We ran r²SCAN on HfZr3N4 (space group P-6m2) and found that its unit-cell edge length a is 3.173 Å and its lattice parameter c is 10.95 Å. We ran GGA-PBE on CoPt<sub>2</sub>NiSi<sub>4</sub> (space group Pm, No. 6) and found that its unit-cell edge length a is 5.327 Å, its unit cell dimension b is 3.475 Å and its lattice parameter c is 5.902 Å. We ran GGA-PBEsol on a neutral Si vacancy in SnSiGe2 (space group R3m) (28-atom cell) and found that its N(E) within ~0.4 eV of E<sub>F</sub> is 0.216 states/eV per atom. We ran GGA-PBE on LiCaZr<sub>2</sub>Pt<sub>12</sub> (space group I4/mmm, No. 139) and found that its heat of formation is -0.8 eV per atom. We ran mBJ on a Pb<sub>Sc</sub> center in scandium phosphate (ScPO<sub>4</sub>) (space group I-4, No. 82) (site fraction 1/4) and found that its calculated maximum bandgap in the neighbourhood of the Fermi energy is 4.076 eV and its calculated HOMO-LUMO gap is 1.271 eV. As measured, undoped ScPO4 (I41/amd) has an optical gap of 7.5 eV (powder, exciton peak in VUV luminescence excitation spectrum). When a (110)-oriented slab of PtNiZn<sub>2</sub> (film thickness ca. 9 Å, Miller indices {101} referred to the underlying tetragonal lattice) is calculated with GGA-PBE, the N(E) within ~0.2 eV of E<sub>F</sub> is 0.391 states/eV per atom. We ran DFT-LDA on TaNb<sub>4</sub>VN<sub>6</sub> (space group P-6, No. 174) and found that its mean atomic volume is 11 Å³ per atom. We ran GGA-PBE on a (0001)-oriented slab of tungsten disilicide (WSi<sub>2</sub>) (thickness ≈ 9 Å, Mo substituted for the outermost W) and found that its N(E) within ~0.2 eV of E<sub>F</sub> is 0.481 states/eV per atom. When SnGeCSi5 (space group Cm) is calculated with MACE-MPA-0 (machine-learned potential) (remark: doubtful: it relaxed to a cell whose proportions differ from the given one's by over 8%), the heat of formation is 0.2 eV per atom. We ran r²SCAN on a (110) film of Cd2As2O7 (about 11 Å thick, with Se for the outermost O) and found that its VBM depth below vacuum is 6.7 eV. We ran GGA-PBEsol on Sc<sub>2</sub>InN<sub>3</sub> (space group P-3m1, No. 164) and found that its unit-cell edge length a is 3.217 Å, its lattice parameter c is 7.765 Å, its density is 5.889 g cm⁻³, its ⟨d<sub>NN</sub>⟩ is 2.246 Å and its minimum distance between any two atoms is 2.228 Å. When lithium chloride (LiCl) (space group P6<sub>3</sub>mc, No. 186) is calculated with GGA-PBE, the mean atomic volume is 21 Å³ per atom. When LiCl (Fm-3m) is measured, the volume is 17.00 Å³/atom (diffraction). When InGaAlPAs<sub>2</sub> (space group Pm, No. 6) is calculated with GGA-PBEsol, the mean atomic volume is 24 Å³ per atom. When ordered MgSn<sub>0.5</sub>Si<sub>0.5</sub>N<sub>2</sub> (space group I-4, No. 82) is calculated with GGA-PBE, the electron effective mass m* is 0.26 m₀. We ran r²SCAN on a neutral C interstitial in AlB2-type TiB2 (space group P6/mmm) (24-atom cell) and found that its N(E) within ~0.4 eV of E<sub>F</sub> is 0.174 states/eV per atom. When a V<sub>Hf</sub><sup>×</sup> center in HfNi<sub>2</sub>Si<sub>2</sub> (space group I4/mmm, No. 139) (relative to the pure elements, supercell of 25 atoms) is calculated with GGA-PBEsol, the formation energy is 4.1 eV. When ordered Ta<sub>0.5</sub>Nb<sub>0.5</sub>N(100) surface (space group Imm2, No. 44) (d<sub>slab</sub> = 8.8 Å) is calculated with GGA-PBEsol, the vacuum work function is 4.3 eV. When MgZn<sub>2</sub>Te<sub>3</sub>(100) surface (space group Imm2, No. 44) (d<sub>slab</sub> = 10.9 Å) is calculated with r²SCAN, the ⟨d<sub>NN</sub>⟩ is 2.638 Å, the slab thickness d between the centres of the outermost atoms is 9.287 Å and the minimum distance between any two atoms is 2.578 Å. When the (001) surface of LiScO2 (space group P41212) (8.2 Å film) is calculated with rSCAN, the E<sub>vac</sub> − E<sub>CBM</sub> is 1.4 eV. When a two-dimensional (2D) nanosheet of TiSnTaS<sub>6</sub> (space group R3, No. 146) (2 ML) is calculated with DFT-LDA, the N(E) within ~0.2 eV of E<sub>F</sub> is 0.202 states/eV per atom. When a two-dimensional (2D) nanosheet of lead sulfide (PbS) is calculated with WC, the VBM depth below vacuum is 4.2 eV. When Se substituting for N in Ga4PN3 (space group P-43m) (1 in 12) is calculated with PET-OMAD-S (machine-learned potential), the substitution energy E<sub>sub</sub> is 0.1 eV. When Mo<sub>2</sub>Co(101) surface (space group I4/mcm, No. 140) (d<sub>slab</sub> = 5.5 Å) is calculated with GGA-PBEsol, the N(E) within ~0.2 eV of E<sub>F</sub> is 1.379 states/eV per atom. When an Al<sub>Sn</sub> center (next to 6 As) in ordered SnAs<sub>0.75</sub>P<sub>0.25</sub> (space group Pm-3m, No. 221) (site fraction 1/16) is calculated with DFT-LDA, the N(E) within ~0.4 eV of E<sub>F</sub> is 0.340 states/eV per atom. When a (101)-oriented slab of mercury (Hg) (thickness ≈ 12 Å, Cd substituted for the outermost Hg) is calculated with GGA-PBE (remark: doubtful), the N(E) within ~0.2 eV of E<sub>F</sub> is 0.267 states/eV per atom. We ran GGA-PBE on W<sub>2</sub>MoSi<sub>6</sub>(001) surface (space group C222, No. 21) (d<sub>slab</sub> = 6.6 Å) (remark: doubtful: it includes the strain energy of another functional's geometry) and found that its γ<sub>surf</sub> is 2.1 J/m². We ran vdW-DF-cx on ordered Na<sub>2</sub>Se<sub>2.5</sub>S<sub>0.5</sub> (space group Cm, No. 8) and found that its heat of formation is -0.7 eV per atom. We ran GGA-PBE on tungsten dioxide (WO<sub>2</sub>) (space group R3m, No. 160) (remark: doubtful: it includes the strain energy of another functional's geometry) and found that its heat of formation is -2.0 eV per atom. In experiments on WO2 (P21/c), the formation enthalpy is -570 kJ/mol, or -1.97 eV/atom (298 K). We ran HSE06@PBE on the (10-10) surface of wurtzite AlN (space group P63mc) (10.8 Å film) and found that its E<sub>vac</sub> − E<sub>CBM</sub> is 2.7 eV. When AlN (P63mc) is measured, the electron affinity is 1.9 eV. We ran GGA-PBE on ordered Zr<sub>0.5</sub>Ti<sub>0.5</sub>Si(110) surface (space group Pmn2<sub>1</sub>, No. 31) (d<sub>slab</sub> = 9.7 Å) and found that its N(E) within ~0.2 eV of E<sub>F</sub> is 0.550 states/eV per atom. We ran GGA-PBEsol on ordered Sr<sub>2</sub>ScTa<sub>0.5</sub>Nb<sub>0.5</sub>O<sub>6</sub> (space group I4/mmm, No. 139) (remark: doubtful) and found that its electron effective mass m* is 0.43 m₀. We ran GGA-PBEsol on HfNbNO<sub>3</sub>(100) surface (space group P2<sub>1</sub>, No. 4) (d<sub>slab</sub> = 14.9 Å) and found that its VBM depth below vacuum is 7.0 eV.